Calculated properties

Compound & Space group & System & Theory & Remark & Result & experiment \\
\hline
cubic WS$_3$ & Pm$\bar{3}$m & +4.5% equibiaxial strain in (001) & SevenNet-0 (machine-learned potential) & - & V/N 26.9 A^3/atom & - \\
GaTe & - & two-dimensional (2D) nanosheet, same cell size and shape as GaSe & PW91 & - & theoretical lowest direct bandgap 2.221 eV & - \\
orthorhombic VNbTa$_2$Ti$_2$C$_6$ & Amm2 & -4.5% [001] uniaxial strain & r2SCAN meta-GGA & - & longest Ta bond length in the first coordination shell 2.217 Å; ⟨ε$_⊥$⟩ 0.864 % & - \\
Cu2CoSnSe4 & Fmm2 & at 4.5 GPa & DFT-LDA & - & density of electronic states g(E) within roughly 0.4 eV on either side of the Fermi level 0.566 states/eV per atom; largest on-site spin moment 1.409 μB & - \\
CaBe2Ge2-type Pt$_2$SrAs$_2$ & - & -0.8% equibiaxial strain in (100) & GGA-PBEsol & - & density of electronic states g(E) within roughly 0.2 eV on either side of the Fermi level 0.566 states/eV per atom; average of the two in-plane principal stresses (tension taken as positive) -1.221 GPa & - \\
orthorhombic TaYO$_4$ & Pmn2$_1$ & - & SevenNet-l3i5 (machine-learned potential) & without LO-TO splitting & ω$_{max}$(Γ) 932 1/cm & TaYO4 (C2/c): highest zone-centre phonon = 825 cm⁻¹ (powder, Raman at room temperature) \\
SnVSe$_4$ & - & two-dimensional (2D) nanosheet & WC & - & workfunction 5.42 eV & - \\
Cd2V2O7 & Fd-3m & on the lattice of Cd2Ta2O7 & GGA-PBEsol & doubtful & hole eff. mass (directional harmonic avg.) 0.931 m₀ & - \\
hexagonal NbVC$_2$ & P$\bar{6}$ & - & r2SCAN meta-GGA & - & density 6.380 g/cc; mean nearest-neighbor separation 2.064 Å; cell parameter a 5.081 Å; c-axis lattice parameter 5.863 Å; average distance from the V site to the atoms in its nearest-neighbour shell 2.054 Å & - \\
rhombohedral ordered GeS$_{0.5}$Se$_{0.5}$ & R$\bar{3}$m & - & GGA-PBE & - & V/N 21.4 A^3/atom & - \\
trigonal ordered Hf$_{0.5}$Ti$_{0.5}$S$_2$ & P$\bar{3}$m1 & -1.2% [0001] uniaxial strain & optB88-vdW & doubtful: the gap is so narrow that the bands may be inverted & average electron effective mass 0.78 m₀ & - \\
fluorite HfO$_2$ & - & 16 GPa & LAK & - & theoretical band gap E$_g$ 4.67 eV & HfO2 (monoclinic, P21/c) at ambient pressure: band gap = 5.7 eV \\
Fe2Pt3Ni3 & P4mm & +2% biaxial strain in the (001) plane & EAM (force field) & - & V/N 12.2 A^3/atom & - \\
orthorhombic ReMo$_2$WS$_8$ & Pmm2 & - & DFT-LDA & - & density of electronic states g(E) within roughly 0.4 eV on either side of the Fermi level 0.237 states/eV per atom & - \\
hexagonal CuFeNdSi$_3$ & P$\bar{6}$m2 & - & GGA-PBE & - & ΔE$_f$ -0.39 eV per atom & - \\
triclinic Na$_2$H$_4$NiSe$_2$O$_{10}$ & P$\bar{1}$ & +1% equibiaxial strain in (100) & r²SCAN0 & - & theoretical band gap E$_g$ 6.06 eV & - \\
cubic SnHfSr$_2$O$_6$ & Fm$\bar{3}$m & - & revPBE & - & ΔE$_f$ -2.69 eV per atom & - \\
orthorhombic Zr$_2$SrBaO$_6$ & Cmcm & - & HSE06@PBE & - & theoretical lowest direct bandgap 5.277 eV & - \\
Hf3ZrO8 & I-42m & - & GGA-PBEsol & doubtful & hole eff. mass (directional harmonic avg.) 1.271 m₀ & - \\
tetragonal HfTi$_2$Sr$_3$O$_9$ & P4/mmm & - & DFT-LDA & - & V/N 12.2 A^3/atom & - \\
InGaO3 & R32 & on the lattice of InAlO3 & GGA-PBEsol & - & theoretical band gap E$_g$ 2.09 eV & unstrained InGaO3 (β-Ga2O3 type, C2/m): band gap = 3.3 eV (approximate) \\
monoclinic Ru$_2$NbZrSi$_2$ & Pm & +2% [100] uniaxial strain & SCAN & - & theoretical band gap E$_g$ 0.00 eV & - \\
tetragonal ordered Mg$_{0.5}$Hg$_{0.5}$Se & P4/mmm & 1.5 GPa & r2SCAN meta-GGA & - & V/N 21.9 A^3/atom & - \\
tetragonal TaN & I4$_1$md & -1% equibiaxial strain in (001) & r2SCAN meta-GGA & - & lattice strain perpendicular to the (001) planes 0.456 % & - \\
HfZrN2 & P-6m2 & +0.8% biaxial strain in the (0001) plane & DFT-LDA & doubtful & average Fermi velocity 4.806 10⁵ m/s & - \\
Ge5SiN8 & I-4 & +1.5% biaxial strain in the (001) plane & HSE06@PBE & - & theoretical band gap E$_g$ 3.18 eV & - \\
W2S3Se & - & sheet, +0.75% biaxial strain in its plane & Stillinger-Weber (force field) & - & strain-induced change in total energy 1.564 meV atom⁻¹; avg. in-plane σ$_{2D}$ (tension > 0) 1.124 N/m & - \\
tetragonal GdLaB$_8$C$_4$ & I4/mmm & - & DFT-LDA & - & density 5.694 g/cc; mean nearest-neighbor separation 1.743 Å; cell parameter a 5.845 Å; c-axis lattice parameter 7.353 Å; mean distance between the gadolinium site and the 24 closest atoms 2.924 Å & - \\
monoclinic Ni$_3$FeNa$_4$O$_8$ & C2/m & - & PBE+U & - & largest on-site spin moment 4.000 μB & - \\
GeSb$_2$S$_4$ & - & two-dimensional (2D) nanosheet & PBE+D2 & doubtful & electron affinity χ 5.90 eV & - \\
layered perovskite RuSr$_2$O$_4$ & - & +3% (100) biaxial strain, out-of-plane dimension fixed & PET-OMat-S (machine-learned potential) & - & strain-induced change in total energy 20.61 meV atom⁻¹; average of the two in-plane principal stresses (tension taken as positive) 7.255 GPa & - \\
monoclinic BiAgCl$_4$ & C2/m & - & PBE+D3(BJ) & - & ΔE$_f$ -0.87 eV per atom & - \\